| Formula | Symmetry | Method | Cell volume per atom [Å³/atom] | measured |
|---|---|---|---|---|
| MgNbB4 | Immm, No. 71 | r²SCAN | 9.3 | - |
| MnPt2Au | P4/mmm, No. 123 | r²SCAN | 15.6 | - |
| CsIrPbH6 | P3m1 | r²SCAN | 15.7 | - |
| CsGdMnSe3 | Cmcm, No. 63 | r²SCAN+rVV10 | 30.6 | volume 30.98 Å³/atom (153 K, diffraction) |
| HoV6Sn6 | P6/mmm, No. 191 | r²SCAN | 18.4 | - |
| Ca3RhSn | Fmmm | r²SCAN | 26.5 | - |
| Sc3Ru4Ga | P4/mmm | r²SCAN | 15.6 | - |
| RbTlAgCl6 | C2 | r²SCAN+rVV10 | 30.7 | - |
| ThCoSn | P-62m, No. 189 | r²SCAN | 21.0 | - |
| NH4Au(SCN)2 | C2/c, No. 15 | r²SCAN+rVV10 | 13.7 | volume 14.14 Å³/atom (150 K, diffraction) |
| CdScO(AsO4) | C2/c, No. 15 | r²SCAN | 13.1 | - |
| SrIn2Ga | P4/nmm, No. 129 | r²SCAN | 27.6 | - |
| CsBaBiI6 | P312, No. 149 | r²SCAN+rVV10 | 53.6 | - |
| C9H12BNO4 | P21, No. 4 | r²SCAN+rVV10 | 8.1 | - |
| La2MgMnO6 | C2/m, No. 12 | r²SCAN+U | 11.7 | - |
| Tm4Os7Ge6 | Im-3m, No. 229 | r²SCAN | 16.6 | - |